compound & symmetry & system & functional & average volume per atom [Å³ per atom] & lab value \\
\hline
TiSnS₄ & I4̄m2 & - & vdW-DF-C09 & 23.6 & - \\
hexagonal WC & P-6m2 & at 12 GPa & GGA-PBE & 10.2 & WC (P-6m2) at ambient pressure: volume = 10.38 Å³/atom (diffraction) \\
TaNbP₂ & Imm2 & - & SevenNet-l3i5 (machine-learned potential) & 16.1 & - \\
barium triselenide & P4̄2₁m & +0.75% isotropic strain within the (001) plane & vdW-DF-cx & 27.6 & unstrained BaSe3 (P-421m): volume = 28.15 Å³/atom (diffraction) \\
Bi4AsO4I & C2/m & +0.75% uniaxial strain along [001] & GGA-PBEsol & 19.6 & - \\
Ag3PbP7 & P21/m & - & PET-OMat-S (machine-learned potential) & 22.0 & - \\
CrNbS₄ & Cmmm & [001] axis strained uniaxially by -2% & PET-OMat-S (machine-learned potential) & 19.1 & - \\
Ge₃SnS₂Te₂ & P4/mmm & under an applied pressure of 2 GPa & r²SCAN & 24.2 & - \\
Co₂RuNi & Cmmm & - & GGA-PBE & 11.8 & - \\
Na2CoAlO4 & C2/m & -2.4% uniaxial strain along [001] & PET-MAD-S 1.6 (machine-learned potential) & 9.2 & - \\
LuCuNI & P3m1 & - & revPBE & 21.2 & - \\
Pt4AgCuIn2 & P4/mmm & -4.5% uniaxial strain along [110] & MACE-MPA-0 (machine-learned potential) & 16.2 & - \\
Hg₂PbP₂ & P4̄m2 & under an applied pressure of 1.5 GPa & GGA-PBE & 23.5 & - \\
Si8Ge3C3Sn2 & P3m1 & +1% uniaxial strain along [0001] & GGA-PBE & 18.9 & - \\
Zn₃CdF₈ & Pm3̄m & - & GGA-PBE & 11.7 & - \\
monoclinic yttrium oxide & - & - & vdW-DF-cx & 13.6 & Y2O3 (Ia-3): volume = 15.07 Å³/atom (298 K, diffraction) \\